First-principles data

According to r2SCAN+rVV10, TmCuZnS3 (R3m) has a bulk modulus B of 85 GPa.

Experimentally, SrMoO4 (I41/a) has a bulk modulus of 73 GPa (from elastic constants compiled in Landolt-Börnstein). According to r2SCAN+U, SrMoO₄ (strontium molybdate) (P2₁/c, no. 14) has a bulk modulus B of 55 GPa.

According to DFT (r2SCAN), Ni₃Sb (I4/mmm, no. 139) has a bulk modulus B of 187 GPa.

At the r2SCAN+rVV10 level, Th₂As₃S (Pmma, no. 51) shows a bulk modulus B of 105 GPa.